1. Nb$_2$V$_3$Mo [R$\bar{3}$m]: SevenNet-0 (machine-learned potential) polycrystalline shear modulus in the Voigt-Reuss-Hill approximation 37.92 GPa, Young's modulus (Voigt–Reuss–Hill average) 106.9 GPa, elastic constant C$_{11}$ 243.8 GPa, elastic constant C$_{12}$ 164.2 GPa, elastic constant C$_{13}$ 172.7 GPa, elastic constant C$_{33}$ 260.8 GPa
2. CrTa$_4$NbGe$_6$ [P2/m]: PET-OMat-S (machine-learned potential) polycrystalline shear modulus in the Voigt-Reuss-Hill approximation 34.44 GPa, Young's modulus (Voigt–Reuss–Hill average) 93.44 GPa, isotropic Poisson ratio (VRH) 0.357, longitudinal wave velocity of the polycrystalline aggregate 3.911 km s⁻¹, aggregate shear-wave velocity V$_S$ 1.846 km s⁻¹, elastic-constant Debye temperature T$_D$ 236.6 K
3. Mg$_5$CuIn [P4/mmm]: MACE-MPA-0 (machine-learned potential) polycrystalline shear modulus in the Voigt-Reuss-Hill approximation 20.97 GPa, Young's modulus (Voigt–Reuss–Hill average) 53.47 GPa, elastic constant C$_{11}$ 66.46 GPa, elastic constant C$_{12}$ 24.53 GPa, elastic constant C$_{13}$ 30.06 GPa, elastic constant C$_{33}$ 54.60 GPa
4. Rh$_7$Zn [Fm$\bar{3}$m]: GFN1-xTB (tight binding) polycrystalline shear modulus in the Voigt-Reuss-Hill approximation 87.48 GPa, Young's modulus (Voigt–Reuss–Hill average) 224.5 GPa, elastic constant C$_{11}$ 254.1 GPa, elastic constant C$_{12}$ 131.4 GPa, elastic constant C$_{44}$ 111.0 GPa, isotropic Poisson ratio (VRH) 0.283
5. MgO: PET-OMat-S (machine-learned potential) polycrystalline shear modulus in the Voigt-Reuss-Hill approximation 116.5 GPa, Young's modulus (Voigt–Reuss–Hill average) 278.7 GPa, elastic constant C$_{11}$ 271.5 GPa, elastic constant C$_{12}$ 93.16 GPa, elastic constant C$_{44}$ 139.4 GPa, isotropic Poisson ratio (VRH) 0.196; vs measured: shear modulus = 129.4 GPa (periclase), Young's modulus = 310 GPa (ceramic, 298 K), C11 = 289.2 GPa (rock-salt, single crystal, 293 K), C12 = 92 GPa (cubic, single crystal, 298 K), C44 = 154.6 GPa (rock-salt, single crystal, 293 K), Poisson's ratio = 0.18 (rock salt, 293 K)
6. Ga7N2P5 [I-4m2]: PET-OMat-S (machine-learned potential) polycrystalline shear modulus in the Voigt-Reuss-Hill approximation 58.69 GPa, Young's modulus (Voigt–Reuss–Hill average) 144.6 GPa, elastic constant C$_{11}$ 183.9 GPa, elastic constant C$_{12}$ 28.06 GPa, elastic constant C$_{13}$ 61.29 GPa, elastic constant C$_{33}$ 141.2 GPa
7. In$_2$Ge$_2$O$_7$ [C2/m], at a pressure of 9 GPa: r2SCAN polycrystalline shear modulus in the Voigt-Reuss-Hill approximation 53.73 GPa, Young's modulus (Voigt–Reuss–Hill average) 145.5 GPa, isotropic Poisson ratio (VRH) 0.354, longitudinal wave velocity of the polycrystalline aggregate 6.305 km s⁻¹, aggregate shear-wave velocity V$_S$ 2.998 km s⁻¹
8. CoPt$_6$Fe$_5$ [Cmmm]: PET-OMat-S (machine-learned potential) polycrystalline shear modulus in the Voigt-Reuss-Hill approximation 85.90 GPa, Young's modulus (Voigt–Reuss–Hill average) 224.5 GPa, isotropic Poisson ratio (VRH) 0.307, longitudinal wave velocity of the polycrystalline aggregate 4.532 km s⁻¹, aggregate shear-wave velocity V$_S$ 2.393 km s⁻¹, elastic-constant Debye temperature T$_D$ 331.1 K
9. Ni3Ag3Ga2 [Pmmm]: MACE-MPA-0 (machine-learned potential) polycrystalline shear modulus in the Voigt-Reuss-Hill approximation 40.89 GPa, Young's modulus (Voigt–Reuss–Hill average) 110.2 GPa, isotropic Poisson ratio (VRH) 0.347, longitudinal wave velocity of the polycrystalline aggregate 4.340 km s⁻¹, aggregate shear-wave velocity V$_S$ 2.100 km s⁻¹, elastic-constant Debye temperature T$_D$ 289.4 K
10. Mg$_2$ZrHfN$_4$ [P2/m]: PET-OMat-S (machine-learned potential) polycrystalline shear modulus in the Voigt-Reuss-Hill approximation 123.3 GPa, Young's modulus (Voigt–Reuss–Hill average) 299.3 GPa, isotropic Poisson ratio (VRH) 0.214, longitudinal wave velocity of the polycrystalline aggregate 7.077 km s⁻¹, aggregate shear-wave velocity V$_S$ 4.268 km s⁻¹, elastic-constant Debye temperature T$_D$ 622.8 K
11. Ta$_4$VCo$_5$ [P4/mmm]: MACE-MPA-0 (machine-learned potential) polycrystalline shear modulus in the Voigt-Reuss-Hill approximation 46.71 GPa, Young's modulus (Voigt–Reuss–Hill average) 129.9 GPa, elastic constant C$_{11}$ 239.6 GPa, elastic constant C$_{12}$ 163.0 GPa, elastic constant C$_{13}$ 179.2 GPa, elastic constant C$_{33}$ 260.1 GPa
12. Au$_2$InBi [P4/mmm]: PET-MAD-S 1.6 (machine-learned potential) polycrystalline shear modulus in the Voigt-Reuss-Hill approximation 11.54 GPa, Young's modulus (Voigt–Reuss–Hill average) 32.94 GPa, elastic constant C$_{11}$ 91.79 GPa, elastic constant C$_{12}$ 84.74 GPa, elastic constant C$_{13}$ 46.10 GPa, elastic constant C$_{33}$ 137.3 GPa
13. Ni$_2$CuIn$_2$ [P3m1]: MACE-MPA-0 (machine-learned potential) polycrystalline shear modulus in the Voigt-Reuss-Hill approximation 37.26 GPa, Young's modulus (Voigt–Reuss–Hill average) 99.29 GPa, elastic constant C$_{11}$ 152.8 GPa, elastic constant C$_{12}$ 94.80 GPa, elastic constant C$_{13}$ 48.61 GPa, elastic constant C$_{33}$ 198.9 GPa
14. K$_2$NiCl$_5$ [I4mm]: r2SCAN polycrystalline shear modulus in the Voigt-Reuss-Hill approximation 6.07 GPa, Young's modulus (Voigt–Reuss–Hill average) 16.20 GPa, elastic constant C$_{11}$ 26.05 GPa, elastic constant C$_{12}$ 11.55 GPa, elastic constant C$_{13}$ 13.08 GPa, elastic constant C$_{33}$ 20.41 GPa
15. Ti$_3$Co$_2$Al$_3$ [P$\bar{6}$2m]: EAM (force field) (remark: doubtful: it relaxed to a cell whose proportions differ from the given one's by over 8%) polycrystalline shear modulus in the Voigt-Reuss-Hill approximation 28.34 GPa, Young's modulus (Voigt–Reuss–Hill average) 76.50 GPa, elastic constant C$_{11}$ 108.3 GPa, elastic constant C$_{12}$ 69.01 GPa, elastic constant C$_{13}$ 68.29 GPa, elastic constant C$_{33}$ 139.1 GPa
16. Ta$_8$Nb$_2$Pt [C2/m]: PET-OMat-S (machine-learned potential) polycrystalline shear modulus in the Voigt-Reuss-Hill approximation 47.73 GPa, Young's modulus (Voigt–Reuss–Hill average) 132.2 GPa, isotropic Poisson ratio (VRH) 0.385, longitudinal wave velocity of the polycrystalline aggregate 4.076 km s⁻¹, aggregate shear-wave velocity V$_S$ 1.762 km s⁻¹, elastic-constant Debye temperature T$_D$ 226.3 K
17. Ge-III: PBEsol polycrystalline shear modulus in the Voigt-Reuss-Hill approximation 47.24 GPa, Young's modulus (Voigt–Reuss–Hill average) 112.3 GPa, elastic constant C$_{11}$ 157.2 GPa, elastic constant C$_{12}$ 20.07 GPa, elastic constant C$_{13}$ 29.33 GPa; vs measured: Ge (Fd-3m): shear modulus = 54.5 GPa (isotropic aggregate from single-crystal elastic data), Young's modulus = 133 GPa (polycrystal, 298 K)
18. Zr$_2$MoGe$_2$Si$_4$ [C222]: PET-OMat-S (machine-learned potential) polycrystalline shear modulus in the Voigt-Reuss-Hill approximation 93.92 GPa, Young's modulus (Voigt–Reuss–Hill average) 227.8 GPa, isotropic Poisson ratio (VRH) 0.213, longitudinal wave velocity of the polycrystalline aggregate 6.489 km s⁻¹, aggregate shear-wave velocity V$_S$ 3.920 km s⁻¹, elastic-constant Debye temperature T$_D$ 510.1 K
19. Ga2SSeTe [#8]: PBEsol polycrystalline shear modulus in the Voigt-Reuss-Hill approximation 18.41 GPa, Young's modulus (Voigt–Reuss–Hill average) 45.81 GPa, isotropic Poisson ratio (VRH) 0.244, longitudinal wave velocity of the polycrystalline aggregate 3.341 km s⁻¹, aggregate shear-wave velocity V$_S$ 1.944 km s⁻¹
20. double perovskite Ba$_2$MoNiO$_6$: r2SCAN (remark: not the ground state) polycrystalline shear modulus in the Voigt-Reuss-Hill approximation 76.31 GPa, Young's modulus (Voigt–Reuss–Hill average) 194.7 GPa, elastic constant C$_{11}$ 220.9 GPa, elastic constant C$_{12}$ 106.6 GPa, elastic constant C$_{44}$ 92.64 GPa, largest on-site spin moment 1.677 μB; vs measured: ordered moment = 2.04 μB (for Ni, by neutron diffraction, on a powder)
21. In$_5$Al$_3$As$_5$Sb$_3$ [R3m]: PET-OMAD-S (machine-learned potential) polycrystalline shear modulus in the Voigt-Reuss-Hill approximation 23.28 GPa, Young's modulus (Voigt–Reuss–Hill average) 60.65 GPa, elastic constant C$_{11}$ 83.37 GPa, elastic constant C$_{12}$ 34.27 GPa, elastic constant C$_{13}$ 31.76 GPa, elastic constant C$_{33}$ 99.49 GPa
22. W4IrRh3 [Fmm2]: PET-OMat-S (machine-learned potential) polycrystalline shear modulus in the Voigt-Reuss-Hill approximation 143.7 GPa, Young's modulus (Voigt–Reuss–Hill average) 369.1 GPa, isotropic Poisson ratio (VRH) 0.284, longitudinal wave velocity of the polycrystalline aggregate 5.277 km s⁻¹, aggregate shear-wave velocity V$_S$ 2.898 km s⁻¹, elastic-constant Debye temperature T$_D$ 390.0 K
23. Al$_5$SeS$_4$ [Immm]: PET-OMAD-S (machine-learned potential) polycrystalline shear modulus in the Voigt-Reuss-Hill approximation 25.66 GPa, Young's modulus (Voigt–Reuss–Hill average) 68.40 GPa, isotropic Poisson ratio (VRH) 0.333, longitudinal wave velocity of the polycrystalline aggregate 5.561 km s⁻¹, aggregate shear-wave velocity V$_S$ 2.783 km s⁻¹, elastic-constant Debye temperature T$_D$ 360.4 K
24. Zr4TiNbN6 [Amm2]: PET-OMat-S (machine-learned potential) polycrystalline shear modulus in the Voigt-Reuss-Hill approximation 125.9 GPa, Young's modulus (Voigt–Reuss–Hill average) 320.7 GPa, isotropic Poisson ratio (VRH) 0.274, longitudinal wave velocity of the polycrystalline aggregate 7.555 km s⁻¹, aggregate shear-wave velocity V$_S$ 4.216 km s⁻¹, elastic-constant Debye temperature T$_D$ 618.7 K